Simulation summary

formula; space group; case; functional; calculated min. direct gap [eV]; expt.
tetragonal NaCuO; I4/mmm; (001) plane strained biaxially by -1%; PBEsol; 1.447; -
tetragonal Na3PaF8; I4/mmm; +2.4% uniaxial deformation along [001], cell otherwise fixed; r2SCAN; 4.900; -
rutile-type ZrO2; -; -; PBEsol0; 5.968; ZrO2 (monoclinic, P21/c): smallest direct gap = 5.3 eV (electron energy loss spectroscopy)
zinc-blende ZnS; F-43m; +1.5% shear deformation between [001] and [110]; GW (G0W0@PBE); 3.350; unstrained ZnS (sphalerite, F-43m): band gap = 3.6 eV (at Γ)
monoclinic WMoS2Se2; Pm; -; PBE+D3(BJ); 1.170; WMoS2Se2 (alloy, P63/mmc): optical gap = 1.74 eV (nanostructure, UV-Vis absorbance)
monoclinic Ge2STe; Pm; (100) plane strained biaxially by +1.6%; PW91; 0.521; -
monoclinic Hg4SnGeSe8; C2; uniaxial strain ∥ [010]: +1.2%; PBE; 0.328; -
trigonal Ga7AlP8; P3m1; (0001) plane strained biaxially by -2%; revPBE; 1.581; -
SrTiO3; P4mm; -; PBE; 2.310; SrTiO3 (cubic perovskite, Pm-3m): smallest direct gap = 3.77 eV (single crystal, 300 K, spectroscopic ellipsometry)
1T-HfSe2; -; -; PBEsol0; 2.791; smallest direct gap = 2.02 eV (1T, reflectivity)
tetragonal Ca6N2PSb; P4/mmm; -; GLLB-SC; 1.946; -
Ga2SeS; -; atomically thin sheet; PBE; 2.133; -
2H-WSe2; -; -3% biaxial strain parallel to (0001), zero out-of-plane strain; GFN1-xTB (tight binding); 1.812; unstrained WSe2 (2H, P63/mmc): smallest direct gap = 1.71 eV (77 K, A exciton transition energy, exciton binding not added)
rhombohedral NaLiNb2O6; R3; (0001) plane strained biaxially by +0.5%; PW91; 3.140; -
hexagonal SnZnS2; P-6m2; -; rev-vdW-DF2; 0.752; -
K2TiF6; P-3m1; +4.5% shear strain between [11-20] and [1-100]; HSEsol; 7.099; -
wurtzite GaN; P63mc; (11-20) plane strained biaxially by +3%; PBEsol; 1.365; unstrained GaN (wurtzite, P63mc): band gap = 3.4 eV (optical)
orthorhombic SnSi4Ge5; Imm2; -; HSE06@PBE; 0.825; -
trigonal GeSi7; P3m1; -; HSEsol; 1.481; -
Zr2RhAuSn2; R3m; -; HSE06@PBE; 1.628; -
tetragonal RbInH4; I-4m2; -; PBEsol; 3.163; -
monoclinic CSi3O8; C2/m; -; HSE06@PBE; 5.216; -
monoclinic InAlGa2O6; Cm; uniaxial strain ∥ [100]: +3.6%; SCAN; 2.686; -
rock-salt AgCl; -; uniaxial strain ∥ [001]: +1.5%; GFN1-xTB (tight binding); 3.119; unstrained AgCl (Fm-3m): smallest direct gap = 5.1 eV (roughly, at an unstated temperature, from the absorption edge)